First-principles data

Calculations on Pb3S2Se (P-3m1, trigonal) with MACE-MPA-0 (machine-learned potential) yield a formation energy per atom of -0.55 eV atom⁻¹.
Calculations on AuAl (Pm-3m, cubic) with PBE yield an average volume per atom of 16.7 Å3/atom.
Calculations on TiMoGe (P-62m, hexagonal) with PET-OMat-S (machine-learned potential) yield a lowest Γ-point phonon frequency excluding acoustic modes (imaginary reported as negative) of 110.8 cm⁻¹.
Calculations on In2AlAs2Sb (P3m1) with SevenNet-0 (machine-learned potential) yield an elastic stiffness c44 of 13.43 GPa, a Voigt-Reuss-Hill Poisson ratio ν_VRH of 0.344, a HV (empirical estimate) of 2.434 GPa, a longitudinal sound velocity vl (polycrystalline) of 3.703 km/s, a vt (polycrystal) of 1.807 km/s and a θD^el of 195.3 K.
With PBEsol, we obtain for Fe2CoNi (R-3m, rhombohedral) a formation energy per atom of 0.05 eV atom⁻¹.
With optB88-vdW, we obtain for ScVBr6 (P-31m, trigonal) ([1-100] axis strained by +2%, remaining dimensions unchanged) a total magnetic moment per atom of 0.25 Bohr magnetons per atom.
With PET-OMat-S (machine-learned potential), we obtain for Ti2RuAl (P4/mmm, tetragonal) a formation energy per atom of -0.50 eV atom⁻¹.
With AM05, we obtain for LiInSeTe (I212121, orthorhombic) (under biaxial strain of +1.5% in the (001) plane) an average volume per atom of 30.3 Å3/atom.
With PBE, we obtain for Ni2MgGe (Fm-3m, cubic) a calculated energy band gap of 0.00 eV.
With r2SCAN, we obtain for MgZn2O3 (P3m1, trigonal) (P3m1 chemical order, 17% hetero-pairs) a formation energy per atom of -2.04 eV atom⁻¹.
With non-SCC DFTB+LJ (tight binding), we obtain for h-BN (-1.6% [1-100] uniaxial strain) (remark: doubtful: the cell may not be fully relaxed) a calculated energy band gap of 3.47 eV. Experiment gives unstrained BN (hexagonal, P63/mmc) a band gap of 5.9 eV.
With PW91, we obtain for Rh3Pb2Se2 (R-3m, rhombohedral) (remark: doubtful: it includes the strain energy of another functional's geometry) a formation energy per atom of -0.32 eV atom⁻¹.
With PBE, we obtain for PbSe (P63/mmc, hexagonal) (remark: without LO-TO splitting) an ω_max(Γ) of 118 cm⁻¹.
Calculations on SiC (P-6m2) with LDA yield a formation energy per atom of 0.99 eV atom⁻¹. As measured, SiC (phase not stated) has a formation enthalpy of -65.3 kJ/mol (298 K).
With GLLB-SC, we obtain for HfZrSi2O8 (I-4m2, tetragonal) a conduction-band effective mass of 2.31 m_e.
Calculations on CsCl-type LiAg with PBE yield an average volume per atom of 16.0 Å3/atom. In experiments on it, the volume is 15.90 Å³/atom (diffraction).
With PBEsol, we obtain for Fe3Sn (P63/mmc) (no spin) an average volume per atom of 12.3 Å3/atom. In experiments on Fe3Sn (P63/mmc), the volume is 13.98 Å³/atom (diffraction).
Calculations on NbW3Te8 (Pmm2, orthorhombic) with rev-vdW-DF2 yield a ρ of 8.974 g cm⁻³, a mean distance to the closest neighbouring atom of 2.743 angstrom, a cell parameter a of 3.573 angstrom, a b of 13.95 angstrom, a length of lattice vector c of 6.182 angstrom and a ⟨dNN⟩ (Te site, 3-fold coordination) of 2.754 angstrom.
With PBEsol, we obtain for TiO2 (P6222, hexagonal) a formation energy per atom of -2.98 eV atom⁻¹. Measurements on TiO2 (phase not stated) find a formation enthalpy of -939.7 kJ/mol (298.15 K).
With HSEsol, we obtain for In5P2As3 (R3m) a calculated energy band gap of 0.63 eV. Measurements on In5P2As3 (alloy, F-43m) find a band gap of 0.79 eV (film, 77 K, photoluminescence).
With LDA, we obtain for Sn2ZrS6 (P-3m1, trigonal) a formation energy per atom of -0.95 eV atom⁻¹.
With Stillinger-Weber (force field), we obtain for ordered Cd0.2Zn0.8S (I-4m2, tetragonal) (remark: without LO-TO splitting) an ω_max(Γ) of 464 cm⁻¹.
With PBE+D4, we obtain for ordered InTe0.5Se0.5 (R3m, rhombohedral) a lowest Γ-point phonon frequency excluding acoustic modes (imaginary reported as negative) of 35.42 cm⁻¹.
Calculations on Ta4WN5 (P-6m2, hexagonal) with PBEsol yield an average volume per atom of 10.5 Å3/atom.